## rock-salt TmSb
r2SCAN+rVV10 results
formation energy: -1.3 eV per atom

## Ni8Co in I4/mmm
r2SCAN results
volume per atom: 11 Å3/atom

## Sr3TeO6 in I41/a
HSE06 results
net spin moment: 0.0 μB/atom

## PtAuTe4 in C2/m
r2SCAN+rVV10 results
hyperbolic window width ΔE: 0.00 eV
chroma C*: 6
lightness L*: 89
color coordinate a*: -1
yellowness (b*): 6
minimum plasma energy over polarizations: 3.45 eV

## La4Bi2Sb in I-42d, (312) surface
PBEsol results
specific surface energy: 0.9 J/m²

## RuNb2B2 in P4/mnc
r2SCAN results
net spin moment: 0.0 μB/atom

## AlSrBaSbO6 in F-43m
r2SCAN results
volume per atom: 12 Å3/atom

## paramontroseite VO2 in Pnma, temperature: 300
r2SCAN+U results
remark: without scattering by spins
r2SCAN+U Boltzmann-transport lattice thermal conductivity κ_l along the highest-κ direction at room temperature: 17.48 W m⁻¹ K⁻¹
κ_l,avg (300 K, isotopically pure, BTE, r²SCAN+U): 12.15 W m⁻¹ K⁻¹
r2SCAN+U phonon thermal conductivity in the a direction at room temperature from Boltzmann transport theory: 7.86 W m⁻¹ K⁻¹
lattice thermal conductivity along the b axis at room temperature (BTE, r2SCAN+U): 11.08 W m⁻¹ K⁻¹
phonon thermal conductivity in the c direction at room temperature from the BTE with r2SCAN+U force constants: 17.48 W m⁻¹ K⁻¹
lab value: VO2 (P21/c): thermal conductivity 3.5 W/(m K) (polycrystal, 99% dense, 295 K, laser flash)